We ran DFT (PBE) on N5Nb4 [I4/m, no. 87] and found that its a-axis length is 6.878 Å, its lattice parameter c is 4.283 Å, its calculated density is 7.240 g/cm3, its average nearest-neighbour interatomic distance is 2.112 Å and its minimum distance between any two atoms is 2.083 Å. Experimentally, it has a = 6.873, c = 4.298 Å (diffraction). We ran DFT (PBEsol) on the neutral zirconium vacancy in ordered BaHf0.5Zr0.5O3 [P4/mmm, no. 123] (40-atom cell) and found that its mean outward displacement of first-shell atoms from the defect site is 0.104 Å and its maximum host-atom displacement Δr_max is 0.184 Å. When a two-dimensional crystal of MoSSe [P-3m1, no. 164] (1 layer) is calculated with HSE06@PBE, the calculated band gap is 2.3 eV. Experimentally, MoSSe (P3m1) has an optical gap of 1.68 eV (film, 1 layer, photoluminescence). When substitutional hafnium on the titanium site in As2BaOTi2 [P4/mmm, no. 123] (1 in 8) is calculated with DFT (PBE), the DOS near EF (about ±0.4 eV) is 0.572 states/eV per atom. We ran RPBE on the neutral carbon vacancy (next to 2 Hf and 4 Ta) in C4HfTa3 [Pm-3m, no. 221] (32-atom cell) and found that its DOS near EF (about ±0.4 eV) is 0.308 states/eV per atom. When CaNiZnP2 [I-4m2] is calculated with DFT (r2SCAN), the DOS near EF (about ±0.4 eV) is 0.445 states/eV per atom. We ran DFT (PBEsol) on a (11-20)-oriented surface of ordered In0.4Ga0.2Al0.4As [R3m, no. 160] (4.1 Å film) and found that its surface energy is 0.5 J m⁻². We ran r²SCAN+rVV10 on a neutral indium antisite on the gold site (next to 3 Ag, 6 Au and 2 In) in AgAu3In [P3m1, no. 156] (30-atom cell, from the pure elements) (remark: doubtful: it includes the strain energy of another functional's geometry) and found that its ΔEf is -0.2 eV. When Al2AsIn6N7 [Cm, no. 8] is calculated with DFT-LDA, the DOS near EF (about ±0.4 eV) is 0.064 states/eV per atom. We ran hybrid DFT (HSE06) on a (11-20)-oriented surface of ordered Mg0.5Cd0.5S0.5Te0.5 [R3m, no. 160] (8.6 Å film) and found that its E_vac − E_VBM is 6.4 eV. We ran AM05 on a two-dimensional crystal of SSeW and found that its calculated widest DOS gap near the Fermi level EF is 1.703 eV and its calculated E_LUMO − E_HOMO is 1.703 eV. When the (110) surface of ZrMoSi [Fmmm] (8.8 Å film) is calculated with DFT (PBE), the DOS near EF (about ±0.2 eV) is 0.942 states/eV per atom.